DFT results

MgBe3Se4 [P-43m, cubic], +3% biaxial strain in the (001) plane / r²SCAN / hole conductivity effective mass (directional harmonic mean): 0.473 m_0 / strain energy: 10.96 meV per atom / direction-averaged in-plane stress σip (positive for tension): 2.944 GPa
Sr2ZrIrO6 [C2/m, monoclinic] / MACE-MPA-0 (machine-learned potential) (remark: without LO-TO splitting) / maximum zone-center phonon frequency (no LO-TO splitting): 708 cm-1
Ga6AsP5 [R3] / PET-OMAD-S (machine-learned potential) / lowest ω_opt(Γ) (< 0 if imaginary): 66.07 cm-1
trirutile WV2O6, -1.5% uniaxial strain along [100] / r²SCAN / DOS within ~0.4 eV of EF: 0.370 states/eV per atom / electron spin polarization in an energy window around EF: 99.17 % / largest single-site spin moment (m_max): 1.564 μ_B / strain energy: 1.074 meV per atom / uniaxial stress (tension positive): -2.243 GPa [expt.: unstrained WV2O6 (P42/mnm): ordered moment 0.9 μB (for V, neutron powder diffraction)]
NbSiSe [P4/nmm, tetragonal], +1.6% biaxial strain in the (001) plane, other dimensions held / SOGGA / DOS within ~0.2 eV of EF: 0.445 states/eV per atom
Rb2TlAuH6 [Fm-3m, cubic] / r²SCAN / DOS within ~0.2 eV of EF: 0.179 states/eV per atom / G_Hill: 20.44 GPa / Hill Young's modulus EH: 48.53 GPa / ν (Hill average): 0.187 / longitudinal wave speed cL in a polycrystal: 2.921 km/s / speed of sound (shear waves, polycrystal): 1.812 km/s
SO2 [Fdd2, orthorhombic] / PBEsol (remark: doubtful) / effective mass of electrons: 4.95 m_0
PbSnHgSe3 [P21/m, monoclinic] / HSE06 / a: 8.792 Å / unit-cell parameter b: 4.263 Å / c lattice constant: 9.803 Å / crystallographic density Dx: 6.920 g/cc / average nearest-neighbor distance: 2.725 Å / β (conventional cell): 94.26 deg